DFT results

At the r2SCAN+rVV10 level, CaHI [P4/nmm] shows an atomic volume of 23.4 Å³ per atom. In experiments on it, the volume is 24.70 Å³/atom (diffraction).
At the r2SCAN level, Li3YBi2 [P-3m1] shows an atomic volume of 22.7 Å³ per atom.
According to PBEsol, KTi2N3 [P-3m1] (remark: without LO-TO splitting) has a highest optical phonon frequency at Γ of 669 cm⁻¹.
At the anisotropic Eliashberg theory in PBEsol level, rock-salt SnAs [Fm-3m] shows a Tc obtained by solving the anisotropic Eliashberg equations of 0.7 K. In the lab, it shows a superconducting temperature of 3.65 K.